Simulation summary

crystal  symmetry  case  method  remark  result  experimental value
AlAsO4  C2221  -  DFT (r2SCAN)  -  hole mass (harmonic mean over directions) 2.684 m_e  -
Ga5N4P  I-4m2  -  GFN1-xTB (tight binding)  -  volume 14.8 Å³ per atom  -
TiNi2In  P4/mmm  -  DFT (r2SCAN)  -  lowest optical phonon at the zone centre (negative if imaginary) 109.0 cm⁻¹  -
Cu2TiSeTe2  Cmc21  -1.5% uniaxial deformation along [010]  BEEF-vdW  doubtful: the cells may be in different spin or electronic states, so their differences needn't come from the stated change  energy relative to the unstrained cell 2.262 meV/atom; uniaxial stress, positive in tension -0.550 GPa  -
Mg2AgF5  Cmcm  -  HISS+SOC  -  computed band gap 5.26 eV  -
InGaSSe  P3m1  -  DFT (LDA)  -  energy of formation -0.56 eV per atom  -
ZnPtF6  P-31c  -  HISS  -  computed band gap 5.57 eV  -
Pd3Si4  R-3m  -  DFT-PBEsol  -  energy of formation -0.40 eV per atom  -
BaLaPd2As2  P-3m1  -  PET-OMat-S (machine-learned potential)  -  elastic constant C44 23.45 GPa; Poisson's ratio (Hill average) 0.340; longitudinal speed of sound in a polycrystal 3.805 km/s; transverse speed of sound in a polycrystal 1.872 km/s; elastic Debye temperature 214.6 K  -
MnF3  Pm-3m  opposite spins on successive (001) layers  DFT-PBEsol  -  lattice constant a 3.839 Å; density 3.284 g/cm³; mean distance to the nearest neighbour 1.918 Å  MnF3 (triclinic, distorted rhombohedral, P-1): density 3.66 g/cm³ (powder, X-ray diffraction)
Ca3WO6  P21/c  +1.5% biaxial strain in the (100) plane, other dimensions held  DFT-PBEsol  -  mean electron mass 1.09 electron masses  -
CsTaF6  R-3m  -  DFT (r2SCAN)  -  volume 18.9 Å³ per atom  -
Sc2MoS  R-3m  -  MACE-MPA-0 (machine-learned potential)  -  elastic constant C11 147.8 GPa; elastic constant C12 62.84 GPa; elastic constant C13 59.13 GPa; elastic constant C33 151.6 GPa; elastic constant C44 10.23 GPa  -
Zr3NbSi2  Cmcm  -  DFT (r2SCAN)  -  density of states within about 0.4 eV of the Fermi level 0.449 states/eV per atom  -
TaMnPd6  P4/mmm  5 GPa  PBEsol+DMFT  -  largest lasting moment of a d shell in the paramagnet 4.119 μB; largest instantaneous moment of a d shell 4.192 μB  -
LiYbS2  R-3m  -  HSEsol  4f levels left out  computed smallest direct gap 4.043 eV; hole mass (harmonic mean over directions) 0.760 m_e  -
SnO  Pmn21  under +4.5% shear between [100] and [001]  r²SCAN+D3(BJ)  -  mean electron mass 0.35 electron masses  -
FeSi2  C2/m  -  DFT (r2SCAN)  -  density 5.153 g/cm³; mean distance to the nearest neighbour 2.306 Å; lattice constant a 8.366 Å; lattice constant b 2.808 Å; lattice constant c 7.029 Å; β of the conventional cell 119.0 °  FeSi2 (β, Cmce): density 4.93 g/cm³ (300 K)
Au12InSn2  I4/m  -  TM  -  density of states within about 0.4 eV of the Fermi level 0.272 states/eV per atom  -
FeCoPd4Pt10  C2/m  -  DFT (r2SCAN)  -  density of states within about 0.4 eV of the Fermi level 0.897 states/eV per atom; spin polarisation near the Fermi level -9.17 %; largest spin moment on one atom 3.522 μB  -
Li5SbO5  C2/m  -  DFT (r2SCAN)  -  energy of formation -2.11 eV per atom  -
Sr2TeSeV4O16  C2/m  -  hybrid DFT (HSE06)  -  computed band gap 2.43 eV  -
SnGePb4  Cm  -  OFR2  -  density of states within about 0.2 eV of the Fermi level 0.226 states/eV per atom  -
Sb2Se2Te  R-3m  at 0.5 GPa  HSE06+D3  -  lattice constant a 4.081 Å; lattice constant c 29.33 Å; density 6.231 g/cm³; mean distance to the nearest neighbour 2.852 Å; shortest distance from Te to its first shell of neighbours 3.120 Å; longest distance from Te to its first shell of neighbours 3.120 Å  Sb2Se2Te (tetradymite type, R-3m) at ambient pressure: a = 4.115 Å
infinite-layer SrCuO2  P4/mmm  -  PBEsol+DMFT  -  largest lasting moment of a d shell in the paramagnet 0.165 μB; largest instantaneous moment of a d shell 0.748 μB; mass enhancement of the quasiparticles 1.595  -
B-Ta2O5  C2/c  -3% uniaxial deformation along [100]  GW (G₀W₀@r²SCAN)  -  computed smallest direct gap 5.099 eV  unstrained Ta2O5 (Amm2): band gap 4.0 eV (powder, diffuse reflectance)
ReO3-type UO3  -  -  hybrid DFT (HSE06)  -  computed smallest direct gap 3.651 eV  UO3 (P21): band gap 2.17 eV (experimental value quoted from Idriss)
MnAl  Pm-3m  +2.4% equibiaxial strain in (001)  MN12-SX  -  density of states within about 0.2 eV of the Fermi level 0.322 states/eV per atom; spin polarisation near the Fermi level -34.14 %; largest spin moment on one atom 3.428 μB  unstrained MnAl (τ, P4/mmm): ordered moment 1.94 μB (for Mn)
CuIrNi2Al4  Pmm2  -  DFT-PBEsol  -  volume 12.5 Å³ per atom  -
Pd5Co2SiGe3  P3m1  -  v2-sregTM  -  density of states within about 0.4 eV of the Fermi level 0.563 states/eV per atom  -
KNaSr2Cl6  R3  -0.8% equibiaxial strain in (10-10)  hybrid DFT (HSE06)  -  mean electron mass 0.44 electron masses  -
Ni2VTaO6  R3  -  SevenNet-l3i5 (machine-learned potential)  -  volume 10.8 Å³ per atom  -